Simulation summary

HSE06 gives InHf9TaO21 (space group P-1) a theoretical E_gap of 2.06 eV.
r²SCAN+D4 gives Bi1 Cl1 Hg1 O2 (space group #15) a magnetic moment of 0.00 μ_B/atom.
r2SCAN predicts that interstitial He in NaTaS2 (space group P63/mmc) has a single-atom helium binding energy in the host of -1.03 eV, a relaxation volume of one He interstitial of 7.0 Å^3 and a change in the cell's net magnetic moment due to a single helium interstitial of 0.00 μB.
r2SCAN predicts that cobalt platinum arsenide (CoPt3As8) (space group #148) has a formation enthalpy of -0.47 eV per atom.
r²SCAN+rVV10 gives Au (space group Pmmm) a volume per atom of 18.4 Å3/atom. As measured, Au (Fm-3m) has a volume of 16.88 Å³/atom (293 K, diffraction).
r²SCAN+D4 predicts that the (0001) surface plane of yttrium zinc carbide (YZnC6) (space group #191) has a work function Φ of 3.66 eV.
r2SCAN predicts that the Zr-Ni-Rh compound Zr2Ni5Rh (space group #38) has a formation enthalpy of -0.48 eV per atom.
r2SCAN gives molybdenum telluride (MoTe) (space group #176) a theoretical E_gap of 0.08 eV.
r²SCAN+rVV10 gives As2 Ba3 Ca2 Te2 (space group #166) a bulk modulus of 36 GPa.
r2SCAN gives the Pa-Pd-Ga compound PaPdGa5 (space group #123) a bulk modulus of 109 GPa.
r²SCAN+U gives Cr1 Fe1 O6 Te1 (space group #102) a bulk modulus of 212 GPa.
r²SCAN+rVV10 predicts that the (001) surface plane of thorium hafnium oxide (ThHfO4) (space group #88) has a specific surface energy of 1.56 J m⁻².
r2SCAN predicts that RaHfN2 (space group Pna21) has an elastic shear modulus of 31 GPa and an E of 82 GPa.
an estimate of Ce³⁺'s light (PBEsol ΔSCF and a learned potential's force constants, scaled to measurement) gives larnite (dicalcium silicate) an estimated photon energy of 5d → 4f emission from trivalent cerium of 2.74 eV.
r2SCAN predicts that O1 P2 Sr3 (space group #127) has a formation enthalpy of -1.80 eV per atom.
r²SCAN+rVV10 gives Al2 Cl8 Ga2 Hg1 S16 Zn13 (space group #81) an elastic shear modulus of 20 GPa and an E of 51 GPa.
r2SCAN gives the Ba4 Ge1 O1(201) surface (space group #63) a specific surface energy of 0.31 J m⁻².
r2SCAN predicts that the Ti-Co-Al compound Ti3Co4Al8 (space group #225) has a volume per atom of 13.4 Å3/atom.
r2SCAN gives silver magnesium cadmium telluride (AgMg8Cd7Te16) (space group #81) a volume per atom of 34.3 Å3/atom.
r2SCAN predicts that interstitial H in Ca3 La3 Pd5 Ru1 Sn3 (space group #38) has a single-atom hydrogen binding energy in the host of 0.42 eV, a relaxation volume of one H interstitial of 8.7 Å^3 and a change in the cell's net magnetic moment due to a single hydrogen interstitial of 0.00 μB.
r2SCAN predicts that Na2ZnNiO4 (space group P2/m) has an elastic shear modulus of 70 GPa and an E of 178 GPa.
G₀W₀@r²SCAN gives silicon pyrophosphate (SiP2O7) (space group #176) a bandgap calculated with G0W0 of 10.15 eV.
HSE06 gives GdGaAl22Ge6O48 (space group P1) a theoretical E_gap of 5.28 eV.
r2SCAN predicts that the (101) surface plane of Y-Co-Ga compound Y5Co4Ga3 (space group #6) has a specific surface energy of 1.03 J m⁻².